When ScHf2B6 [P6/mmm] is calculated with r²SCAN, the net spin moment is 0.0 μB/atom.
When strontium phosphate [C2/c] is calculated with r²SCAN, the bulk modulus is 67 GPa. In the lab, Sr3(PO4)2 (R-3m) shows a bulk modulus of 89.5 GPa (powder, room-temperature synchrotron XRD in multianvil press to 20 GPa).
When a neutral Sb vacancy in SrPd2Sb2 [P4/nmm] (Sb-rich) is calculated with r²SCAN, the ΔE_f is 1.1 eV.
When Fe5Ga3Sn2 [Cmcm] is calculated with r²SCAN, the shear modulus is 55 GPa and the E-modulus is 140 GPa.
We ran r²SCAN on a SrZn4Ge3(113) slab [P4/mmm] and found that its work function φ is 4.0 eV.
We ran HSEsol on PbIn16Ge7Te32 [I-4] and found that its net spin moment is 0.0 μB/atom.
When Y2InAl2 [Cmmm] is calculated with r2SCAN+rVV10, the net spin moment is 0.0 μB/atom.
When tricobalt boride [Pnma] is calculated with r²SCAN, the highest magnetic moment on any atom is 1.53 Bohr magnetons, the μ_0M is 1.34 T, the absolute DOS spin polarization at E_F is 62 % and the energy change from FM to the most stable non-FM ordering is 106 meV per magnetic atom. Experiment gives it an ordered moment of 1.116 μB (for Co, saturation magnetization) and a saturation moment per atom of 0.84 μB (Fe3C type, bulk magnetic measurements).
We ran HSE on Ba5As2O2 [Ima2] and found that its calculated bandgap energy is 1.7 eV.
When RhSn2 [I4/mcm] is calculated with r2SCAN+rVV10, the calculated density is 9.68 g/cm^3, the decomposition energy ΔE_d (compound minus competing phases) is 38 meV/atom, the cohesive energy of the solid is 4.65 eV/atom and the N(E_F) is 0.39 per eV per atom. As measured, RhSn2 (CoGe2 type) has a density of 9.39 g/cm³ (low-temperature form).
We ran r2SCAN+rVV10 on a defect chalcopyrite zinc thiogallate(102) slab and found that its semilocal ionisation potential IP = E_vac − E_V is 6.83 eV and its electron affinity at the semilocal level is 3.79 eV.
We ran r²SCAN on platinum digermanide [Fm-3m] and found that its heat of formation is -0.3 eV/atom.
When the (001) surface of AuSi [Cmcm] (sites: 1) is calculated with RPA, on RPBE's structures, the ΔE_ads of CO at the RPA level is -0.17 eV.
We ran r²SCAN on K2CrO3 [C2/c] and found that its cell volume per atom is 15 Å^3/atom.
When an interstitial S atom in Nb2Mo2AlC3 [P6_3/mmc] is calculated with r²SCAN, the volume change on inserting one S atom is 10.9 Å^3 and the M_tot(host cell + one S atom) − M_tot(host cell) is 0.00 Bohr magnetons.
We ran r2SCAN+rVV10 on the (31-1) surface of Zr2CuSi2 [C2/m] and found that its work function φ is 4.2 eV.